Computed values

Zn3(BO3)2 (space group Pnnm); r²SCAN+rVV10; formation energy: -2.1 eV per atom
MnGa3Nb11WO36 (space group P1); HSE06; computed band gap: 3.1 eV
BiInSe3 (space group No. 150); r²SCAN+rVV10; magnetic moment: 0.0 μB per atom
LuHfTaO6 (space group No. 19); HSEsol; magnetic moment: 0.0 μB per atom
HfZr11Si6 (space group Fmm2); r2SCAN; shear modulus: 97 GPa; Young's modulus: 234 GPa
Ca2Zr5N8 (space group C2/m), (10-1) surface; r2SCAN; surface energy: 1.1 J/m²
Y2Zr2O7 (100) surface (space group No. 40), against: InP; HSE06, as a correction to r²SCAN (remark: a learned potential puts a cut that couldn't be used 0.29 J/m² lower); ionisation energy by HSE06: 6.50 eV; electron affinity by HSE06: 1.23 eV
Ta3Fe4AlSb2 (space group No. 44); HSE06; computed least direct gap: 1.15 eV; computed band gap with spin-orbit coupling: 1.10 eV
Nb3S4 (space group No. 58); r²SCAN+rVV10; largest atomic moment: 0.80 μB; magnetisation: 0.00 T; size of the spin polarisation at Fermi level: 0.00 %; lead of parallel spins over the best other order: -53 meV per magnetic atom
Ba2AcAlO5 (space group I4/mcm); an estimate of Ce³⁺'s light (PBEsol ΔSCF and a learned potential's force constants) (remark: in a strongly distorted host); estimated Stokes shift of Ce³⁺: 0.63 eV; estimated width of each of Ce³⁺'s two emission bands at 300 K: 313 meV
tetragonal Mo5Si3 (111) surface; r2SCAN; surface energy: 2.6 J/m²
NaCaAsO4 (space group Cmcm), (010) surface; HSE06, as a correction to r²SCAN+rVV10; ionisation energy by HSE06: 8.28 eV